PET-OMat-S+D3(BJ) (machine-learned potential) predicts that LiMg6InO8 (space group P4/mmm) has a shear modulus (Hill average) of 103.8 GPa, a Young's modulus (Hill average) of 254.3 GPa, an elastic constant C11 of 278.8 GPa, an elastic constant C12 of 94.07 GPa, an elastic constant C13 of 96.99 GPa and an elastic constant C33 of 257.0 GPa.
PET-MAD-S 1.6 (machine-learned potential) gives Ga2AlAs2P (space group I-4m2) a shear modulus (Hill average) of 42.47 GPa, a Young's modulus (Hill average) of 105.8 GPa, an elastic constant C11 of 134.5 GPa, an elastic constant C12 of 23.07 GPa, an elastic constant C13 of 50.04 GPa and an elastic constant C33 of 108.4 GPa.
PET-MAD-S 1.6 (machine-learned potential) gives InC (space group Fm-3m) a shear modulus (Hill average) of 60.60 GPa, a Young's modulus (Hill average) of 159.0 GPa, an elastic constant C11 of 246.7 GPa, an elastic constant C12 of 88.38 GPa, an elastic constant C44 of 50.63 GPa and a Poisson's ratio (Hill average) of 0.312.
optB88-vdW predicts that HfSSe (space group P3m1) has a shear modulus (Hill average) of 25.55 GPa, a Young's modulus (Hill average) of 62.91 GPa, an elastic constant C11 of 134.1 GPa, an elastic constant C12 of 27.46 GPa and an elastic constant C13 of 11.41 GPa.
As measured, SrCl2 (Fm-3m) has a shear modulus of 14.34 GPa (fluorite, single crystal, 300 K, isotropic Hill average from single-crystal elastic constants, ultrasonic pulse), a C11 of 68 GPa (fluorite, single crystal, 300 K, ultrasonic), a C12 of 16.4 GPa (195 K, ultrasonic pulse echo), a C44 of 9.72 GPa (195 K, ultrasonic pulse echo) and a Poisson's ratio of 0.313 (fluorite, 300 K, Hill average of single-crystal constants, pulse ultrasonic elastic constants). MACE-MPA-0 (machine-learned potential) gives fluorite-type SrCl2 (space group Fm-3m) a shear modulus (Hill average) of 13.51 GPa, a Young's modulus (Hill average) of 36.15 GPa, an elastic constant C11 of 71.71 GPa, an elastic constant C12 of 19.82 GPa, an elastic constant C44 of 8.46 GPa and a Poisson's ratio (Hill average) of 0.338.
DFT-PBE gives ordered GaAs0.5Sb0.5 (space group P3m1) (remark: doubtful) a shear modulus (Hill average) of 32.62 GPa, a Young's modulus (Hill average) of 80.63 GPa, an elastic constant C11 of 98.21 GPa, an elastic constant C12 of 31.21 GPa, an elastic constant C13 of 20.80 GPa and an elastic constant C33 of 116.0 GPa.
DFT-PBEsol predicts that InGaAlAs3 (space group P3m1) has a shear modulus (Hill average) of 35.08 GPa, a Young's modulus (Hill average) of 89.12 GPa, an elastic constant C11 of 116.3 GPa, an elastic constant C12 of 40.22 GPa and an elastic constant C13 of 34.74 GPa.
DFT-PBE gives NbVW2 (space group C2/m) a shear modulus (Hill average) of 72.19 GPa, a Young's modulus (Hill average) of 196.6 GPa, a highest zone-centre vibration of the computed cell of 276.4 cm⁻¹, an energy relative to the P2/m order with 50% unlike pairs of -2.780 meV/atom, a Poisson's ratio (Hill average) of 0.362 and a longitudinal speed of sound in a polycrystal of 4.993 km/s.
MACE-MPA-0 (machine-learned potential) predicts that ScBiRu2O6 (space group R3) has a shear modulus (Hill average) of 37.35 GPa, a Young's modulus (Hill average) of 104.5 GPa, an elastic constant C11 of 221.7 GPa, an elastic constant C12 of 154.7 GPa, an elastic constant C13 of 150.6 GPa and an elastic constant C33 of 194.4 GPa.
MACE-MPA-0 (machine-learned potential) gives VCo3 (space group I4/mmm) a shear modulus (Hill average) of 105.8 GPa, a Young's modulus (Hill average) of 273.9 GPa, an elastic constant C11 of 319.2 GPa, an elastic constant C12 of 177.1 GPa, an elastic constant C13 of 171.8 GPa and an elastic constant C33 of 311.2 GPa.
As measured, GeTe (R3m) has a shear modulus of 23.4 GPa (ultrasonic pulse-echo time of flight) and a Young's modulus of 50.9 GPa (resonant ultrasound spectroscopy at room temperature). DFT-PBEsol gives cubic GeTe (space group Fm-3m) a shear modulus (Hill average) of 46.40 GPa, a Young's modulus (Hill average) of 109.4 GPa, an elastic constant C11 of 174.6 GPa, an elastic constant C12 of -1.98 GPa and an elastic constant C44 of 29.25 GPa.
DFT-PBE predicts that KLaZrTiO6 (space group P2/m) has a shear modulus (Hill average) of 92.69 GPa and a Young's modulus (Hill average) of 233.3 GPa.
MACE-MPA-0 (machine-learned potential) gives Sr2ZrSnO6 (space group Amm2) a shear modulus (Hill average) of 49.91 GPa, a Young's modulus (Hill average) of 133.2 GPa, a Poisson's ratio (Hill average) of 0.335, a longitudinal speed of sound in a polycrystal of 6.003 km/s, a transverse speed of sound in a polycrystal of 2.993 km/s and an elastic Debye temperature of 411.5 K.
SevenNet-l3i5 (machine-learned potential) predicts that V2CoNiSi8 (space group R3m) has a shear modulus (Hill average) of 41.41 GPa, a Young's modulus (Hill average) of 114.8 GPa, an elastic constant C11 of 192.5 GPa, an elastic constant C12 of 153.8 GPa, an elastic constant C13 of 136.7 GPa and an elastic constant C33 of 302.9 GPa.
PET-OMat-S (machine-learned potential) predicts that LiCaAlAs2 (space group Pmmm) has a shear modulus (Hill average) of 12.27 GPa, a Young's modulus (Hill average) of 32.99 GPa, a Poisson's ratio (Hill average) of 0.344, a longitudinal speed of sound in a polycrystal of 4.326 km/s, a transverse speed of sound in a polycrystal of 2.109 km/s and an elastic Debye temperature of 235.3 K.
SevenNet-l3i5 (machine-learned potential) gives Ru2FeNiSi8 (space group R3m) a shear modulus (Hill average) of 20.98 GPa, a Young's modulus (Hill average) of 60.12 GPa, an elastic constant C11 of 158.0 GPa, an elastic constant C12 of 130.7 GPa, an elastic constant C13 of 141.2 GPa and an elastic constant C33 of 235.4 GPa.